First-principles data

[DFT (PBEsol)] cobalt palladium silicide (CoPdSi₂) (P2₁, monoclinic), -3% uniaxial strain parallel to [010]: density of states within about 0.2 eV of the Fermi level = 0.407 states/eV per atom, energy relative to the unstrained cell = 6.175 meV/atom, uniaxial stress, positive in tension = -5.616 GPa
[DFT (r2SCAN)] indium nitride (InN): density = 6.839 g/cm³, mean distance to the nearest neighbour = 2.163 Å, lattice constant a = 3.551 Å, lattice constant c = 5.728 Å, mean distance from the N site to its 4 nearest neighbours = 2.166 Å [measured: density = 6.88 g/cm³ (wurtzite, 300 K), a = 3.53 Å (300 K)]
[MACE-MPA-0 (machine-learned potential)] ordered In₀.₅Al₀.₅Sb (R3m, rhombohedral): lowest optical phonon at the zone centre (negative if imaginary) = 40.50 cm⁻¹
[DFT (PBEsol)] L12 Pt₃Pb: volume = 17 Å³ per atom [measured: volume = 16.71 Å³/atom (diffraction)]
[DFT (PBEsol)] Na4SSe (P4/mmm), -2% biaxial strain in the (001) plane: calculated smallest direct gap = 2.203 eV
[DFT (PBEsol)] Lu2Zn17 (R-3m), +2.4% biaxial strain in the (0001) plane, other dimensions held: density of states within about 0.4 eV of the Fermi level = 0.240 states/eV per atom, energy relative to the unstrained cell = 12.05 meV/atom, mean in-plane stress, positive in tension = 5.034 GPa
[DFT (PBEsol)] Mg₂AsI (R3m, rhombohedral), under biaxial strain of +3% in the (0001) plane (remark: without LO-TO splitting): top optical phonon = 337 cm⁻¹
[hybrid DFT (HSE06)] chromium vanadium oxide (CrVO₄) (Imma, orthorhombic): largest spin moment on one atom = 2.891 μB [measured: CrVO4 (Cmcm): ordered moment = 2.1 μB (powder, for Cr, 4.2 K, low-resolution neutron diffraction)]
[DFT (r2SCAN)] ScInSe₂Te, two-dimensional (2D) nanosheet (remark: doubtful): ionization potential = 6.0 eV
[DFT (PBEsol)] ordered Ge₀.₇₅Si₀.₂₅ (P4̄m2, tetragonal) (remark: without LO-TO splitting): top optical phonon = 395 cm⁻¹
[DFT (r2SCAN)] silver copper tin antimonide (Ag₁₀Cu₂Sn₃Sb) (Pm, monoclinic), +0.8% uniaxial strain parallel to [010]: lattice constant a = 6.000 Å, lattice constant b = 4.745 Å, lattice constant c = 10.25 Å, density = 9.584 g/cm³, mean distance to the nearest neighbour = 2.868 Å, shortest distance from Sn to its first shell of neighbours = 2.819 Å
[DFT (PBE)] KNbO₂S (P4mm, tetragonal): calculated band gap = 1.7 eV